HfZr2SiO8 in I-4 (at 10 GPa) was studied in PBE, where its lattice constant a equals 4.922 Å, its lattice constant c equals 10.32 Å, its density equals 6.866 g/cm³, its mean distance to the nearest neighbour equals 1.876 Å, its shortest distance from Si to its first shell of neighbours equals 1.666 Å and its longest distance from Si to its first shell of neighbours equals 1.666 Å. Cd3BeZnSeTe4 in C222 was studied in PET-OMat-S (machine-learned potential), where its volume equals 31 Å³ per atom. Within LAK, orthorhombic SnNiMn2 in Ama2 is found to have a magnetic moment of 1.8 μB per atom. Experimentally, SnNiMn2 (alloy, Fm-3m) has a saturation moment per atom of 0.7 μB (3 K, SQUID M(H) extrapolated from 7 T to zero field). Within PBEsol, Cr3GaB4 in Pmmm (+2.4% biaxial strain in the (001) plane) (remark: doubtful) is found to have a shortest distance from Ga to its first shell of neighbours of 2.216 Å and a longest distance from Ga to its first shell of neighbours of 2.216 Å. Within PBEsol, orthorhombic NbZr2HfO8 in Pmm2 (under biaxial strain of +2% in the (001) plane, other dimensions fixed) is found to have a mean distance to the nearest neighbour of 2.079 Å, a shortest distance from Hf to its first shell of neighbours of 2.078 Å and a longest distance from Hf to its first shell of neighbours of 2.080 Å. Within PBE, rhombohedral GdNa3Br6 in R3 is found to have a lattice constant a of 7.462 Å, a lattice constant c of 20.20 Å, a density of 3.610 g/cm³, a mean distance to the nearest neighbour of 2.886 Å, a shortest distance from Br to its first shell of neighbours of 2.841 Å and a longest distance from Br to its first shell of neighbours of 3.112 Å. Ti3Ta2Al11 in P4mm was studied in EAM (force field), where its lowest optical phonon at the zone centre (negative if imaginary) equals 42.79 cm⁻¹. Mg2TiGeO6 in R3 (+0.5% uniaxial strain along [0001]) was studied in LDA, where its electron effective mass equals 1.38 electron masses. Within LDA (VWN), orthorhombic SnVS4 in Cmmm is found to have a calculated band gap of 0.0 eV. Within PBE, tetragonal NbVLi2O6 in P4/m is found to have a calculated smallest direct gap of 0.976 eV. orthorhombic NiCoHf3Si3 in Amm2 was studied in PBE, where its longest distance from Hf to its first shell of neighbours equals 3.414 Å. Within SevenNet-l3i5 (machine-learned potential), rhombohedral ordered Hf0.8Ti0.2N in R-3m is found to have a bulk modulus of 260 GPa. monoclinic ordered Ba0.5Sr0.5Si2 in P2/m was studied in WC, where its density of states within about 0.2 eV of the Fermi level equals 0.256 states/eV per atom. Within PET-MAD-S 1.6+D3(BJ) (machine-learned potential), rock-salt GaN in Fm-3m (+1.6% uniaxial strain along [111]) is found to have a volume of 9 Å³ per atom. Experimentally, unstrained GaN (P63mc) has a volume of 11.52 Å³/atom (diffraction). tetragonal CrO in P4_2/mmc (+0.8% (001) biaxial strain) was studied in CHGNet 0.3.0 (machine-learned potential), where its energy relative to the unstrained cell equals 0.556 meV/atom and its mean in-plane stress, positive in tension equals 0.885 GPa. An isolated sheet of ordered GaTe0.5Se0.5 was studied in HSE06@PBE, where its calculated band gap equals 1.9 eV. Within PBE+D3, rhombohedral As2Se3 in R-3m is found to have a calculated smallest direct gap of 0.346 eV. As measured, As2Se3 (phase not stated) has a smallest direct gap of 2.2 eV (single crystal, optical absorption and photoconduction). Within PBE, cubic InY3N4 in Pm-3m (lattice parameters set to Sc3InN4 values) is found to have a calculated smallest direct gap of 0.534 eV. trigonal AlCuIr in P3m1 (at 9 GPa) was studied in MACE-MPA-0 (machine-learned potential), where its lowest optical phonon at the zone centre (negative if imaginary) equals 97.03 cm⁻¹. Within rSCAN, monoclinic V3TiO8 in Cm (-1.2% (001) biaxial strain) is found to have a magnetic moment of 0.2 μB per atom. trigonal LaIBr in P-3m1 (P-3m1 configuration, 25% heteroatomic pairs) was studied in optB88-vdW (remark: doubtful: it includes the strain energy of another functional's geometry), where its formation energy equals -1.9 eV per atom. Within PBEsol, CoAgInSb in Pmn21 (on the lattice of CoAgAlSb) is found to have a density of states within about 0.2 eV of the Fermi level of 0.542 states/eV per atom. Within r2SCAN, CdAl2O4 in Imma (remark: doubtful: it includes the strain energy of another functional's geometry) is found to have an energy relative to the Cmcm structure of 109.2 meV/atom. Nb4Pd3P8 in P-4m2 (at 12 GPa) was studied in rSCAN, where its density of states within about 0.4 eV of the Fermi level equals 0.371 states/eV per atom. cuprite Cu2O (+1.5% strain applied along the [111] axis) was studied in rigid-ion Morse (force field), where its energy relative to the unstrained cell equals 0.487 meV/atom and its uniaxial stress, positive in tension equals 0.789 GPa. monoclinic ZnHgSeTe in P2 was studied in HSE06@PBE, where its calculated smallest direct gap equals 0.756 eV. tetragonal Ga4Pt4YLa in P4mm (+2% (001) biaxial strain) was studied in PBEsol, where its strain normal to the (001) plane equals -2.929 %. Within r2SCAN, anatase HfO2 in I4_1/amd (+1% (001) biaxial strain) is found to have a lowest optical phonon at the zone centre (negative if imaginary) of 117.6 cm⁻¹. Within PBE0, tetragonal Ti2La3N3O4 in I-4m2 (-1.5% (001) biaxial strain) is found to have a calculated smallest direct gap of 3.085 eV. A15 Mo3Si in Pm-3n (-1% biaxial strain in the (110) plane) was studied in PBEsol (remark: doubtful), where its density of states within about 0.2 eV of the Fermi level equals 0.402 states/eV per atom. Within PBEsol, cubic Zn3Au in Pm-3m is found to have a lattice constant a of 3.880 Å, a density of 11.18 g/cm³ and a mean distance to the nearest neighbour of 2.744 Å. Within LDA, Ag2In2Si in Cm (at 8 GPa) is found to have a density of states within about 0.2 eV of the Fermi level of 0.333 states/eV per atom.